Calculated properties

When Mo3RuNi2Si3 in P3m1 is calculated with DFT (LDA), the computed band gap is 0.00 eV.
As measured, BaSe (Fm-3m) at ambient pressure has a volume of 35.94 Å³/atom (diffraction). When B1 barium selenide (at 1 GPa) is calculated with DFT (r2SCAN), the volume is 36.0 Å³/atom.
We ran PET-OMAD-S (machine-learned potential) on Mg3Bi in Pm-3m (on the lattice of Mg3Sb) and found that its Voigt–Reuss–Hill shear modulus is 13.81 GPa, its VRH Young's modulus is 38.25 GPa, its C11 is 70.79 GPa, its C12 is 47.71 GPa, its C44 is 15.57 GPa and its isotropic Poisson ratio (VRH) is 0.385.
We ran DFT (LDA) on PbSiSb2 in R3m (at 2 GPa) and found that its computed band gap is 0.00 eV.
We ran PET-OMat-S (machine-learned potential) on Al3PAsSb in P3m1 and found that its lowest optical phonon frequency at Γ (imaginary shown as negative) is 54.89 cm-1.
When Mo3VS8 in Pmm2 is calculated with DFT (r2SCAN) (remark: doubtful: it includes the strain energy of another functional's geometry), the E_f is -0.98 eV atom⁻¹.
We ran DFT (PBEsol) on Mg5ZnO6 in Cmmm (at 7.5 GPa) and found that its directionally averaged hole effective mass (harmonic mean) is 0.803 mₑ.
We ran DFT (PBE) on Ti6GaBSb in P-6 (+0.5% uniaxial strain along [0001]) and found that its cell parameter a is 6.993 angstrom, its c is 3.423 angstrom, its calculated density is 5.607 g/cm3, its mean nearest-neighbor separation is 2.547 angstrom, its d_min(Ga–first shell) is 2.737 angstrom and its distance from gallium to the furthest atom in its first coordination sphere is 2.747 angstrom.
When ordered Sc2Se1.5Te1.5 in P2/m is calculated with DFT (PBE) (remark: doubtful: the gap is so narrow that the bands may be inverted), the electron effective mass is 0.37 mₑ.
In experiments on Ag2Se (P212121), the volume is 19.86 Å³/atom (290 K, diffraction). We ran PBE+D3 on silver selenide in Pn-3m and found that its volume is 30.2 Å³/atom.
We ran RPBE on Ba2LaNbO6 in C2/m (-2% biaxial strain in the (001) plane) (remark: doubtful) and found that its electron effective mass is 0.79 mₑ.
We ran DFT (LDA) on SnWS2Se2 in P-6m2 and found that its volume is 20.1 Å³/atom.
We ran DFT (PBEsol) on bismuth oxyfluoride in R-3m and found that its E_f is -1.87 eV atom⁻¹.
When sodium selenate in Fddd (+1.6% uniaxial strain along [001]) is calculated with DFT (PBE), the distance from oxygen to the furthest atom in its first coordination sphere is 1.676 angstrom and the ⟨ε⊥⟩ is -0.372 %.
We ran B3LYP on yttrium scandate in P3m1 and found that its computed direct band gap is 5.894 eV.
When WSiO4 in I-4m2 is calculated with DFT (PBEsol) (remark: without LO-TO splitting), the ω_max(Γ) is 819 cm-1.
When hcp Hf in P63/mmc is calculated with CHGNet 0.3.0 (machine-learned potential), the lowest optical phonon frequency at Γ (imaginary shown as negative) is 35.05 cm-1.
When a sheet of HfZrSe4 is calculated with DFT (PBEsol), the IP is 5.49 eV.
We ran SevenNet-0 (machine-learned potential) on ordered InGa0.5Al0.5O3 in R3 and found that its volume is 11.1 Å³/atom.
When VTaSi4 in Amm2 is calculated with PET-OMAD-S (machine-learned potential), the lowest optical phonon frequency at Γ (imaginary shown as negative) is 125.2 cm-1.
When ordered Sc0.5Al0.5N in P3m1 (on the lattice of InAlN2) is calculated with DFT (PBE), the computed direct band gap is 2.871 eV.
We ran DFT (PBE) on TaSSe in P6_3mc and found that its N(E) within ~0.2 eV of EF is 0.794 states/eV per atom.
When CuGeO2 in Cmc21 (-2% biaxial strain in the (001) plane) is calculated with PBE+D3, the computed band gap is 0.00 eV.
We ran DFT (PBE) on ordered Sn0.25Ge0.75O2 in C2/m (-0.5% biaxial strain in the (001) plane) and found that its strain energy is 0.603 meV/atom and its mean in-plane normal stress in the tension-positive convention is -1.618 GPa.
When Cu2ScGaO4 in P-3m1 is calculated with DFT (PBE), the lowest optical phonon frequency at Γ (imaginary shown as negative) is 51.82 cm-1, the direction-averaged optical dielectric constant is 5.904 and the n_avg (long-wavelength limit, mean over directions) is 2.430.
We ran GFN1-xTB (tight binding) on ordered MoS1.5Se0.5 in P3m1 (-1.5% uniaxial strain along [1-100]) (remark: doubtful: it relaxed to a cell whose proportions differ from the given one's by over 8%) and found that its volume is 18.3 Å³/atom.
When ordered YSc0.5In0.5N2 in R3m is calculated with LAK, the directionally averaged hole effective mass (harmonic mean) is 0.464 mₑ.
When strontium stannate in Imma (at 7.5 GPa) is calculated with MACE-MPA-0 (machine-learned potential), the relative enthalpy ΔH vs. the Pm-3m polymorph is -46.81 meV/atom.
When Cd2AsBr in P3m1 (+1% biaxial strain in the (0001) plane) is calculated with DFT (PBEsol), the lowest optical phonon frequency at Γ (imaginary shown as negative) is 32.08 cm-1.
As measured, unstrained NiO (Fm-3m) has a volume of 9.11 Å³/atom (diffraction). We ran DFT (LDA) on NiO in P42/mmc (+1% uniaxial strain along [100]) and found that its volume is 9.3 Å³/atom.
We ran DFT (r2SCAN) on CuO2 in Fd-3m and found that its N(E) within ~0.4 eV of EF is 0.629 states/eV per atom, its spin polarization near EF is 73.69 % and its maximum local spin moment is 0.348 μB.
We ran PET-MAD-S 1.6 (machine-learned potential) on Mg2Cd2Te3Se in C2 (-0.5% biaxial strain in the (001) plane) and found that its volume is 32.4 Å³/atom.